ordered In0.75Al0.25P0.75As0.25 in No. 156, -2.25% (0001) biaxial strain by HSE06 -> cell length a 4.028 Å, cell parameter along the c axis 13.73 Å, ρ 4.642 g/cm^3, mean distance to the closest neighbouring atom 2.473 Å, minimum first-shell distance around Al 2.367 Å, maximum distance from Al to its first-shell neighbors 2.433 Å
InGaZnO4 in No. 160, +3% (11-20) biaxial strain by r2SCAN -> cell length a 3.372 Å, cell parameter along the c axis 26.58 Å, ρ 6.159 g/cm^3, mean distance to the closest neighbouring atom 2.009 Å, minimum first-shell distance around In 2.196 Å, maximum distance from In to its first-shell neighbors 2.250 Å [lab value: InGaZnO4 (R-3m): density 6.1 g/cm³ (single crystal, epitaxial film, X-ray reflectivity)]
BaAgSb in P-6m2 by r2SCAN -> cell length a 4.847 Å, cell parameter along the c axis 14.11 Å, ρ 6.369 g/cm^3, mean distance to the closest neighbouring atom 3.081 Å
NbMo2Pt2Al4 in No. 21, under an applied pressure of 4 GPa by r2SCAN -> cell length a 4.718 Å, b 8.425 Å, cell parameter along the c axis 6.897 Å, ρ 9.484 g/cm^3, mean distance to the closest neighbouring atom 2.621 Å
Sr2SnO4 in No. 138, +1% uniaxial deformation along [001] by HSE06 -> cell length a 5.763 Å, cell parameter along the c axis 12.59 Å, ρ 5.684 g/cm^3, mean distance to the closest neighbouring atom 2.162 Å, minimum first-shell distance around Sn 2.038 Å, maximum distance from Sn to its first-shell neighbors 2.063 Å
RhLi7 in No. 225 by PBEsol -> cell length a 7.857 Å, ρ 2.074 g/cm^3, mean distance to the closest neighbouring atom 2.778 Å
ordered Cd0.125Hg0.375Zn0.5Se in No. 156 by HSE06 -> cell length a 4.189 Å, cell parameter along the c axis 27.57 Å, ρ 6.373 g/cm^3, mean distance to the closest neighbouring atom 2.535 Å
ZrNiSi in Pnma by r2SCAN -> cell length a 6.467 Å, b 3.801 Å, cell parameter along the c axis 7.250 Å, ρ 6.633 g/cm^3, mean distance to the closest neighbouring atom 2.471 Å [lab value: a = 6.47, b = 3.815, c = 7.263 Å (quoted from experiment, on the paper's own axes)]